First-principles data

Within DFT (r2SCAN), NaMnO4 (sodium manganese oxide) (#14) is found to have a lattice constant a of 5.679 Å, a lattice constant b of 8.354 Å and a lattice constant c of 8.907 Å. Experimentally, NaMnO4 (P21/c) has a = 5.73 Å (single crystal, single-crystal X-ray diffraction, on the paper's own axes).